Computed values

* MnSe (space group P63/mmc): PET-OMat-S (machine-learned potential) average volume per atom 19 Å³ per atom; vs experiment: MnSe (P63mc): volume 24.70 Å³/atom (diffraction)